Simulation summary

When LaF3 (space group Pnma) (+1% uniaxial strain along [100]) is calculated with r2SCAN+D3(BJ), the calculated smallest direct gap is 7.259 eV. Experimentally, unstrained LaF3 (P-3c1) has an optical gap of 10.1 eV (295 K, synchrotron VUV absorption edge).

When Cu<sub>2</sub>InAlO<sub>4</sub> (space group No. 164) (+2% biaxial strain in the (10-10) plane) is calculated with HSEsol, the calculated smallest direct gap is 3.042 eV.

We ran HSE on columbite TiO<sub>2</sub> and found that its calculated smallest direct gap is 4.252 eV. When TiO2 (anatase, I41/amd) is measured, the smallest direct gap is 3.5 eV.

When HfTi<sub>3</sub>O<sub>8</sub> (space group No. 65) (+1% biaxial strain in the (001) plane, other dimensions held) is calculated with HSE, the calculated smallest direct gap is 3.644 eV.

We ran vdW-DF-cx on gamma-GaSe (space group No. 160) (+3% biaxial strain in the (0001) plane) (remark: doubtful: the gap is so narrow that the bands may be crossed or inverted) and found that its calculated smallest direct gap is 0.112 eV. In experiments on unstrained GaSe (R3m), the band gap is 2.1 eV (Photoluminescence).

We ran LDA on InScAl<sub>2</sub>O<sub>6</sub> (space group No. 14) (-1% biaxial strain in the (001) plane) and found that its calculated smallest direct gap is 1.976 eV.

We ran mBJ on ScGaO<sub>3</sub> (space group No. 155) (on the lattice of InGaO3) and found that its calculated smallest direct gap is 5.077 eV.

We ran GGA-PBEsol on YScInN3 (space group P3m1) (+1.5% biaxial strain in the (0001) plane) and found that its calculated smallest direct gap is 2.046 eV.

We ran GGA-PBEsol on ScCdInC<sub>2</sub> (space group No. 115) (on the lattice of ScZnInC2) and found that its calculated smallest direct gap is 0.518 eV.

When t-Se is calculated with PBE+D3, the calculated smallest direct gap is 0.488 eV. When it is measured, the smallest direct gap is 1.95 eV (at an unstated temperature).

We ran BLYP on Mg2SO (space group P4/mmm) (+1% biaxial strain in the (001) plane, other dimensions held) and found that its calculated smallest direct gap is 2.862 eV.

When ScAlO<sub>3</sub> (space group No. 161) is calculated with MS2, the calculated smallest direct gap is 5.309 eV.

When LiSbSe2 (space group Cm) (+1.5% biaxial strain in the (001) plane) is calculated with PBE+D3 (remark: doubtful: the gap is so narrow that the bands may be crossed or inverted), the calculated smallest direct gap is 0.112 eV.

When In3GaP4 (space group R3m) (+1.5% uniaxial strain along [0001]) is calculated with GGA-PBEsol, the calculated smallest direct gap is 0.427 eV. In the lab, In0.75Ga0.25P (P63mc) shows a band gap of 1.6 eV (nanostructure, 10 K, photoluminescence assigned to band-to-band emission).

We ran GGA-PBE on Al<sub>8</sub>P<sub>7</sub>As (space group No. 25) (+2% uniaxial strain along [010]) and found that its calculated smallest direct gap is 1.407 eV.

When Sn2SiS4 (space group P21/c) (+4.5% uniaxial strain along [010], other dimensions held) is calculated with HSE06@PBE, the calculated smallest direct gap is 2.807 eV. As measured, unstrained Sn2SiS4 (monoclinic, P21/c) has a band gap of 2.0 eV.

When ZnTe (space group No. 186) (+1.5% uniaxial strain along [11-20]) is calculated with HSE06@PBE, the calculated smallest direct gap is 2.183 eV. In experiments on unstrained ZnTe (F-43m), the band gap is 2.26 eV.

When Cu2O (space group Pn-3m) is calculated with GW (G0W0@PBEsol), the calculated smallest direct gap is 1.302 eV. As measured, it has a band gap of 2.17 eV (cuprite).

When ZrSe2 (space group P-3m1) is calculated with PBEsol0, the calculated smallest direct gap is 2.251 eV. In the lab, it shows a smallest direct gap of 1.61 eV.

When HfTiO<sub>4</sub> (space group No. 119) (at 12 GPa) is calculated with GW (G0W0@PBE), the calculated smallest direct gap is 4.422 eV.

When Ba<sub>2</sub>SnTiO<sub>6</sub> (space group No. 123) (started as P4/mmm) is calculated with HSE, the calculated smallest direct gap is 3.373 eV.

When cubic BaTiO3 (space group Pm-3m) is calculated with GW (G0W0@LDA), the calculated smallest direct gap is 3.249 eV. In experiments on it, the band gap is 3.41 eV (thermal gap from high-temperature equilibrium conductivity (above 600 C), conductivity minimum vs PO2).

When KNbS<sub>3</sub> (space group No. 160) is calculated with r²SCAN (remark: doubtful), the calculated smallest direct gap is 1.569 eV.

We ran PBE0@PBE on Cs<sub>2</sub>YAuCl<sub>6</sub> (space group No. 225) (on the lattice of Rb2YAuCl6) and found that its calculated smallest direct gap is 4.711 eV.

We ran LDA on Bi<sub>2</sub>S<sub>3</sub> (space group No. 166) (+1.5% biaxial strain in the (0001) plane) and found that its calculated smallest direct gap is 0.500 eV. As measured, Bi2S3 (Pnma) has a smallest direct gap of 1.7 eV (electrodeposited film).

We ran PBE+D3 on chalcopyrite ZnGeAs2 (space group I-42d) (remark: doubtful: the gap is so narrow that the bands may be crossed or inverted) and found that its calculated smallest direct gap is 0.143 eV. Experimentally, ZnGeAs2 (I-42d) has a band gap of 1.15 eV.

We ran HSE06@PBE on a free-standing 2D crystal of GaS and found that its calculated smallest direct gap is 3.331 eV.

We ran PBE+D3 on Sn2SSe3 (space group P-3m1) (-1% biaxial strain in the (0001) plane) and found that its calculated smallest direct gap is 0.882 eV.

We ran PBE0 on SnSi3 (space group P3m1) and found that its calculated smallest direct gap is 1.225 eV.

When LiInO<sub>2</sub> (space group No. 141) (+1% uniaxial strain along [001]) is calculated with HSE06@PBE, the calculated smallest direct gap is 4.033 eV.

When Rb<sub>2</sub>PdCl<sub>4</sub> (space group No. 123) (+2.4% biaxial strain in the (001) plane) is calculated with SCAN, the calculated smallest direct gap is 1.956 eV.

When Sr<sub>2</sub>ZrTiO<sub>6</sub> (space group No. 38) (at 4 GPa) is calculated with LDA+U, the calculated smallest direct gap is 3.115 eV.